Simulation summary

Compound & Symmetry & System & Method & Mean atomic volume [A^3/atom] & measured \\
\hline
Br3 In1 Tl1 & R3 & - & DFT (PBEsol) & 35.3 & - \\
Ga1 Gd3 O1 & P-4m2 & - & r2SCAN meta-GGA & 21.5 & - \\
Rh3 Y1 Zr2 & P4/mmm & - & PET-MAD-S 1.6 (machine-learned potential) & 18.7 & - \\
InAl3P2SbAs & Amm2 & - & HISS+SOC & 24.1 & - \\
Te4 V1 & C2/c & - & r²SCAN+D3(BJ) & 31.4 & - \\
Mn1 O1 & Cmc2_1 & (001) biaxial strain, ε = -3% & r2SCAN meta-GGA & 12.5 & unstrained Mn1 O1 (Fm-3m): volume 10.96 Å³/atom (diffraction) \\
In7 Sn2 & P-31m & (11-20) biaxial strain, ε = +1.6% & OFR2 & 26.3 & - \\
Be1 S5 Zn4 & I-4m2 & (001) biaxial strain, ε = +1.2% & r2SCAN meta-GGA & 18.7 & - \\
As2 Bi1 Ca3 H3 Zn3 & R3 & - & PBEsol+D3 & 17.3 & - \\
As7 B1 In6 & R3m & - & r2SCAN meta-GGA & 26.5 & - \\
Ca2 Mg1 N1 P1 & P4/mmm & - & vdW-DF & 19.6 & - \\
Ge5 S1 Se2 Te2 & R3m & - & r2SCAN meta-GGA & 24.8 & - \\
Mo4 Ru3 W1 & P4/mmm & - & mBEEF & 14.8 & - \\
Al1 Ca1 F6 & Fm-3m & [111] axis strained uniaxially by +1.5% & vdW-DF3-opt1 & 16.4 & - \\
LaOsGe3 & I4mm & - & rev-vdW-DF2 & 20.8 & - \\
Ge1 O2 & Pna2_1 & [100] axis strained uniaxially by -0.5% & SevenNet-0 (machine-learned potential) & 16.3 & unstrained Ge1 O2 (P42/mnm): volume 9.23 Å³/atom (diffraction) \\